DFT results

| Crystal | Space group | Case | Functional | Result | measured |
|---|---|---|---|---|---|
| BaCdS2O8 | R-3 | - | r²SCAN | calculated smallest direct gap 5.472 eV | - |
| ZnHg₂MgTe₄ | P4̄m2 | - | r²SCAN+SOC | calculated smallest direct gap 0.489 eV | - |
| Al₄InSb₅ | Imm2 | +1.5% biaxial strain in the (001) plane | r²SCANh | calculated smallest direct gap 1.761 eV | - |
| titanium orthosilicate (TiSiO₄) | C222₁ | on the lattice of SnSiO4 | HSE06 | calculated smallest direct gap 6.287 eV | - |
| LuIn2AuO6 | P-1 | - | HSE06 | calculated smallest direct gap 3.385 eV; G_Hill 56.05 GPa; E_Hill 144.8 GPa; ν (Hill average) 0.292; vL (polycrystal) 4.595 km/s; speed of sound (shear waves, polycrystal) 2.492 km/s | - |
| Bi₄Al₃Ga | P4̄m2 | on the lattice of GaAl3Sb4 | TASK | calculated smallest direct gap 0.788 eV | - |
| spinel magnesium orthogermanate | - | at 3 GPa | HSE06@PBE | calculated smallest direct gap 5.270 eV | Mg2GeO4 (spinel, Fd-3m): optical gap = 5.1 eV (film, spectroscopic ellipsometry) |
| Sn₂ZrS₂Se₄ | C2/m | - | r²SCANh | calculated smallest direct gap 1.454 eV | - |
| Zn₃MgTe₄ | Pm | - | DSH | calculated smallest direct gap 2.683 eV | Zn3MgTe4 (alloy, F-43m): band gap = 2.4 eV (UV-vis-NIR transmittance) |
| LiAlSe2 | P-4m2 | - | PBEsol | calculated smallest direct gap 2.219 eV | LiAlSe2 (Pna21): band gap = 3.6 eV (powder, optical band gap) |
| YLiI₄ | C2/m | - | DD-PBE0+SOC | calculated smallest direct gap 3.648 eV | - |
| Sn₃Rh₃Zr₃Li₂Na | Imm2 | at 12 GPa | HSE06 | calculated smallest direct gap 1.989 eV | - |
| Zn₂Hg₂CdS₅ | R3m | on the lattice of MgHg2Zn2S5 | HSE06 | calculated smallest direct gap 1.557 eV | - |
| InAlPAs | Pmm2 | -3.6% biaxial strain in the (010) plane | LDA | calculated smallest direct gap 0.791 eV | - |
| strontium indate (SrIn₂O₄) | Pnma | +2.4% uniaxial strain along [001], other dimensions held | HSE06 | calculated smallest direct gap 3.395 eV | unstrained SrIn2O4 (orthorhombic, Pnma): band gap = 3.67 eV (powder, diffuse reflectance) |
| GaIn₃Se₂S₂ | R3m | +2% biaxial strain in the (0001) plane | MGGAC | calculated smallest direct gap 1.435 eV | - |